When MnZnSe2 (P3m1) (-0.8% biaxial strain in the (11-20) plane) is calculated with MACE-MPA-0 (machine-learned potential), the V/N is 24.8 Å³/atom.
We ran DFT-PBE on cubic InAuAg2 (Fm-3m) and found that its V/N is 19.1 Å³/atom.
Experimentally, In2ZnSe4 (I-4) has a volume of 26.60 Å³/atom (diffraction). We ran PET-OMAD-S+D3(BJ) (machine-learned potential) on orthorhombic In2ZnSe4 (Aem2) and found that its V/N is 25.1 Å³/atom.
We ran DFT-PBEsol on Zr4Nb2CN5 (Pm) (-2% biaxial strain in the (100) plane) and found that its V/N is 11.2 Å³/atom.
In experiments on unstrained CoCu2SiS4 (I-42m), the volume is 17.87 Å³/atom (diffraction). When stannite CoCu2SiS4 (-0.8% biaxial strain in the (001) plane) is calculated with SevenNet-0 (machine-learned potential), the V/N is 17.5 Å³/atom.
When Cd2SSe (P3m1) (-3.6% biaxial strain in the (0001) plane) is calculated with MACE-MPA-0 (machine-learned potential), the V/N is 27.0 Å³/atom.
Experimentally, unstrained ZrGeO4 (I41/a) has a volume of 10.41 Å³/atom (diffraction). When tetragonal ZrGeO4 (I-4m2) (-1.5% biaxial strain in the (110) plane) is calculated with DFT (LDA), the V/N is 12.0 Å³/atom.
We ran DFT-PBEsol on rhombohedral ordered CoGe0.25Si0.75 (R3) and found that its V/N is 10.9 Å³/atom.